r2SCAN predicts that Ag$_3$SnP$_7$ (P2$_1$/m, monoclinic) ((001) biaxial strain, ε = +3%) (remark: doubtful) has an energy relative to the unstrained cell of 16.43 meV/atom.
r2SCAN predicts that Pb2ScTaO6 (Amm2) has a hole mass (harmonic mean over directions) of 0.645 m_e.
PET-OMAD-S (machine-learned potential) predicts that WO3 (Im-3) has a volume of 14 Å³ per atom. In experiments on WO3 (P21/c), the volume is 13.22 Å³/atom (diffraction).
PBE gives L12 PdFe3 (Pm-3m) (spins alternating (111) planes) a net magnetic moment of 0.0 μB per atom.
r2SCAN gives ordered Ge$_{0.5}$Sn$_{2.5}$N$_4$ (Pm, monoclinic) (remark: doubtful) a hole mass (harmonic mean over directions) of 2.668 m_e.
r2SCAN gives EuMg2Sb2 (P-3m1) (on the lattice of CaMg2Sb2) a net magnetic moment of 1.4 μB per atom. Measurements on unstrained EuMg2Sb2 (trigonal CaAl2Si2-type, P-3m1) find a saturation moment per atom of 1.4 μB (single crystal, in a saturating field, 1.8 K, isothermal magnetization up to 5.5 T).
PBEsol predicts that CoPt$_2$Si$_6$ (Immm, orthorhombic) (external pressure of 2.5 GPa) has a volume of 14 Å³ per atom.
PBEsol predicts that Au$_4$Pb$_2$P$_3$Sb (Cm, monoclinic) (uniaxial strain ∥ [100]: +1%) has a lattice constant a of 11.73 Å, a lattice constant b of 3.366 Å, a lattice constant c of 11.59 Å, a density of 10.30 g/cm³, a mean distance to the nearest neighbour of 2.436 Å and a shortest distance from Au to its first shell of neighbours of 2.290 Å.